HSE06 hybrid DFT predicts that ScTiIr (P-62m) has a calculated energy band gap of 0.00 eV.

HSE06 hybrid DFT gives FrAg2CuS2 (C2/m) a calculated energy band gap of 2.99 eV.

BEEF-vdW predicts that the ScMnGe (100) surface (P4/nmm) (film thickness 9.5 Å) has a calculated energy band gap of 0.00 eV.

HSE06 hybrid DFT gives a thin film exposing the (100) face of HfNbPd (≈8-Å-thick layer with the outermost Pd substituted by Ni, indices in the ordered crystal's lattice basis) a calculated energy band gap of 0.00 eV.

HSE06+D3(BJ) gives CuP2 (copper diphosphide) (P21/c) a calculated energy band gap of 1.56 eV. Experimentally, CuP2 (P21/c) has a band gap of 1.55 eV (optical absorption edge at room temperature).

DFT (PBEsol) gives the tetragonal iron disilicide (001) surface (film thickness 5.1 Å) a calculated energy band gap of 0.00 eV. When bulk FeSi2 (orthorhombic β, Cmce) is measured, the band gap is 0.85 eV (298 K, direct).

HSE06 hybrid DFT gives the (001) surface plane of UB12 (uranium dodecaboride) (Fm-3m) (film thickness 3.7 Å) a calculated energy band gap of 0.00 eV. Experimentally, bulk UB12 (Fm-3m) has a band gap of 0 eV (a metal, no gap).

HSE06 hybrid DFT gives the (100) surface of MgCdO2 (Pmmn) (9.4 Å film) a calculated energy band gap of 1.57 eV.